DFT results

## rhombohedral Cd2HgZnS4 in No. 160
HSE06 hybrid DFT results
remark: without LO-TO splitting
top optical phonon: 322 cm-1

## CoPdNi4 in F-43m
DFT (PBEsol) results
remark: without LO-TO splitting
top optical phonon: 449 cm-1

## cubic LiGaC in No. 216
DFT (PBEsol) results
remark: without LO-TO splitting
top optical phonon: 542 cm-1

## tetragonal Y2AsN in No. 123, P = 5 GPa
r2SCAN meta-GGA results
remark: without LO-TO splitting
top optical phonon: 305 cm-1

## CdI2-type HfTe2, P = 1 GPa
DFT-LDA results
remark: without LO-TO splitting
top optical phonon: 190 cm-1

## hcp Ni in No. 194
ADP (force field) results
remark: without LO-TO splitting
top optical phonon: 325 cm-1

## orthorhombic TlInZnSiTe4 in No. 23
BEEF-vdW results
remark: without LO-TO splitting
top optical phonon: 330 cm-1

## rhombohedral Sc3InO6 in No. 148
DFT (PBEsol) results
remark: without LO-TO splitting
top optical phonon: 656 cm-1

## rhombohedral Na3VH6 in No. 148
r2SCAN meta-GGA results
remark: doubtful: the run may have ended in a false, metastable or unconverged electronic or spin state; without LO-TO splitting
top optical phonon: 1671 cm-1

## KTe in Pbam, on the lattice of RbTe
SG4 results
remark: without LO-TO splitting
top optical phonon: 151 cm-1

## γ-Ge3N4 in No. 227, [111] axis strained uniaxially by +3%
DFT (PBEsol) results
remark: without LO-TO splitting
top optical phonon: 799 cm-1
expt.: unstrained Ge3N4 (Fd-3m): highest zone-centre phonon 854 cm⁻¹ (polycrystal, Raman)

## cubic PtSb2 in No. 225
rev-vdW-DF2 results
remark: without LO-TO splitting
top optical phonon: 136 cm-1
expt.: PtSb2 (Pa-3): highest zone-centre phonon 202 cm⁻¹ (single crystal, 295 K, far-infrared reflectivity)

## SbP5 in Cm
PET-MAD-S 1.6+D3(BJ) (machine-learned potential) results
remark: without LO-TO splitting
top optical phonon: 432 cm-1

## hexagonal RbScO2 in No. 194, [1-100] axis strained uniaxially by +2%
HSE06 hybrid DFT results
remark: without LO-TO splitting
top optical phonon: 603 cm-1

## hexagonal Ca3BAsO3 in No. 194
r2SCAN meta-GGA results
remark: without LO-TO splitting
top optical phonon: 1299 cm-1

## monoclinic ZnPbSn2Te4 in No. 10
PET-OMAD-S (machine-learned potential) results
remark: without LO-TO splitting
top optical phonon: 125 cm-1

## tetragonal Cs2RbTlCl4 in No. 139, [001] axis strained uniaxially by -2%
DFT (PBEsol) results
remark: without LO-TO splitting
top optical phonon: 156 cm-1

## rhombohedral InSbO3 in No. 160, P = 1.5 GPa
r2SCAN meta-GGA results
remark: without LO-TO splitting
top optical phonon: 696 cm-1

## tetragonal CaTiAu2Ge in No. 119
PET-OMat-S (machine-learned potential) results
remark: without LO-TO splitting
top optical phonon: 228 cm-1

## Sn3Si7 in I-4m2
r2SCAN meta-GGA results
remark: without LO-TO splitting
top optical phonon: 465 cm-1

## cubic CaZn3O4 in No. 215
DFT (PBEsol) results
remark: without LO-TO splitting
top optical phonon: 509 cm-1

## rhombohedral HfSeH2 in No. 160, (0001)-plane biaxial strain: -1.5%
MACE-MPA-0 (machine-learned potential) results
remark: without LO-TO splitting
top optical phonon: 1269 cm-1

## trigonal Ti6N in No. 162
PET-OMat-S (machine-learned potential) results
remark: without LO-TO splitting
top optical phonon: 544 cm-1

## Pb4HgSe3Te2 in R3m
DFT (PBEsol) results
remark: without LO-TO splitting
top optical phonon: 138 cm-1

## trigonal Ti3W3Al2C4 in No. 164
PET-MAD-S 1.6 (machine-learned potential) results
remark: without LO-TO splitting
top optical phonon: 668 cm-1

## monoclinic Y2BiSbS6 in No. 6
r2SCAN meta-GGA results
remark: without LO-TO splitting
top optical phonon: 331 cm-1

## trigonal VTaCSe2 in No. 156, +1.5% biaxial strain parallel to (11-20), zero out-of-plane strain
r2SCAN+D3(BJ) results
remark: without LO-TO splitting
top optical phonon: 581 cm-1

## trigonal Mg3In2 in No. 164
DFT (PBEsol) results
remark: without LO-TO splitting
top optical phonon: 210 cm-1

## trigonal La3In2Ga in No. 164, [11-20] axis strained uniaxially by +0.75%
PET-OMAD-S (machine-learned potential) results
remark: doubtful: this method may have relaxed the cell to another structure than the given one; without LO-TO splitting
top optical phonon: 136 cm-1

## hexagonal MnCoGe in P63/mmc
HSEsol results
remark: without LO-TO splitting
top optical phonon: 294 cm-1

## 2H-WS2 in P63/mmc
DFT-LDA results
remark: without LO-TO splitting
top optical phonon: 441 cm-1
expt.: highest zone-centre phonon 438.3 cm⁻¹ (powder, 300 K, infrared reflectance)

## monoclinic BaAu2SnS2Se2 in No. 5
DFT (PBEsol) results
remark: without LO-TO splitting
top optical phonon: 319 cm-1